PBEsol gives CdBe2S3 (space group I-4m2) a volume of 17 Å³ per atom.

optPBE-vdW gives hexagonal TaNiGe (space group P-62m) an energy of formation of -0.3 eV per atom.

r²SCAN gives Rb2K2CdSb2 (space group R-3m) (remark: without LO-TO splitting) a top optical phonon of 217 cm⁻¹.

HSE06 gives Ta2Pt (space group I4/mmm) a volume of 17 Å³ per atom.

PBEsol predicts that Ga2S2Te (space group Cc) (+3% uniaxial strain along [100]) has a volume of 26 Å³ per atom.

HSE06+D3(BJ) predicts that rhombohedral VS₂ (vanadium(IV) sulfide) (space group R3m) (uniaxial [1-100] strain of -1.2%) has a largest spin moment on one atom of 1.012 μB, an energy relative to the unstrained cell of 1.373 meV/atom and a uniaxial stress, positive in tension of -2.252 GPa.

r²SCAN gives trigonal In₄NAs₃ (space group P3m1) (pressurized to 3 GPa) a change in volume of -4.117 %.

HSE06 gives rhombohedral Cd₂Pt₃Si (space group R-3m) an elastic constant C44 of 42.71 GPa, a Poisson's ratio (Hill average) of 0.339, a longitudinal speed of sound in a polycrystal of 4.260 km/s, a transverse speed of sound in a polycrystal of 2.105 km/s and an elastic Debye temperature of 275.8 K.

DD-r²SCANH gives MgZn2S3 (space group P3m1) a calculated band gap of 4.2 eV.

r²SCAN+rVV10 gives orthorhombic Hf₃V₂In (space group Cmmm) a volume of 19 Å³ per atom.

HISS+SOC gives tetragonal BeSiBi₂ (space group I-42d) a calculated band gap of 0.3 eV.

PBEsol predicts that zinc-blende SiGe has a shear modulus (Hill average) of 57.32 GPa, a Young's modulus (Hill average) of 139.1 GPa, an elastic constant C11 of 138.1 GPa, an elastic constant C12 of 52.46 GPa and an elastic constant C44 of 69.67 GPa.

PBEsol gives tetragonal RhPtIrAl₃ (space group P4mm) (remark: without LO-TO splitting) a top optical phonon of 396 cm⁻¹.

LDA gives rhombohedral Ca₂AsPS₆ (space group R3) ((0001)-plane biaxial strain: +1%, cell clamped out of plane) an energy relative to the unstrained cell of 1.505 meV/atom and a mean in-plane stress, positive in tension of 1.032 GPa.

BEEF-vdW gives tetragonal LaScPd₂ (space group P4/mmm) a density of states within about 0.2 eV of the Fermi level of 0.999 states/eV per atom and a mean Fermi velocity of 3.927 10⁵ m/s.

AK13 gives tetragonal NaCd₂AlS₄ (space group I-42m) a calculated smallest direct gap of 3.619 eV.

rev-vdW-DF2 gives orthorhombic Li₂Na₂HfTe₄ (space group C222) (remark: doubtful) a hole mass (harmonic mean over directions) of 3.161 m_e.

r²SCAN+D3(BJ)-ATM predicts that triclinic WSeCl₄ (space group P-1) (remark: doubtful) has a mean electron mass of 3.10 electron masses.

r²SCAN predicts that tetragonal Co₂TiSi₂ (space group I4/mmm) has a resistivity from phonons at 300 K (in the basal plane) of 23.99 μΩ cm, a resistivity from phonons at 300 K (along c) of 10.05 μΩ cm, an electron-phonon coupling constant λ of 0.261 and an electrons' mean free path at 300 K of 7.335 nm.

PBEsol gives orthorhombic SnPbGe₂ (space group Pmc2₁) a volume of 30 Å³ per atom.

r²SCAN gives lonsdaleite (C) (space group P63/mmc) a volume of 6 Å³ per atom. Measurements on it find a volume of 5.56 Å³/atom (diffraction).

PBEsol predicts that Li4Te3S (space group P1) has a mean electron mass of 0.11 electron masses.

LDA predicts that tetragonal MgZrZn (space group P4/nmm) (ε_biax = +3.6% in the (001) plane) has a volume of 19 Å³ per atom.

HISS predicts that trigonal FrRbAg₂Te₂ (space group P-3m1) (shear strain of +1.12% between the [11-20] and [1-100] directions) has a lowest optical phonon at the zone centre (negative if imaginary) of 33.76 cm⁻¹.